In experiments on As2Se3 (C2/m), the volume is 23.13 Å³/atom (diffraction). According to PET-OMat-S+D3(BJ) (machine-learned potential), As2Se3 (C2/m) has a volume per atom of 23.2 Å³/atom.

At the DFT-r2SCAN level, CdIn2SnO6 (R3) (+1.5% [1-100] uniaxial strain) shows a total (electronic + ionic) dielectric constant of 12.3.

At the DFT-PBEsol level, CsKS2 (Imm2) shows a Hill-averaged shear modulus G_H of 4.27 GPa, a Young's modulus (Voigt–Reuss–Hill average) of 11.66 GPa, a polycrystalline Poisson's ratio ν (Hill average) of 0.365, a polycrystalline P-wave velocity of 2.748 km/s and a polycrystalline transverse sound velocity of 1.267 km/s.

According to DFT-PBEsol, Mo4Al3Pt (Cmm2) has a N(E) within ~0.2 eV of E_F of 0.679 states/eV per atom.

As measured, unstrained ZrRh3 (Pm-3m) has a volume of 15.14 Å³/atom (diffraction). According to SCAN, L12 ZrRh3 (Pm-3m) (+3.6% biaxial strain in the (111) plane) has a volume per atom of 15.7 Å³/atom.

According to vdW-DF3-opt1, CuGa3Sb2Se2 (P-4m2) (on the lattice of CuGa3As2Se2) has a calculated band gap of 0.00 eV.

At the DFT-PBEsol level, WPt2Cu (Cmmm) shows a calculated band gap of 0.00 eV.

According to DFT-HSE06, Pt3InC (Pm-3m) has a formation energy per atom of 0.10 eV per atom.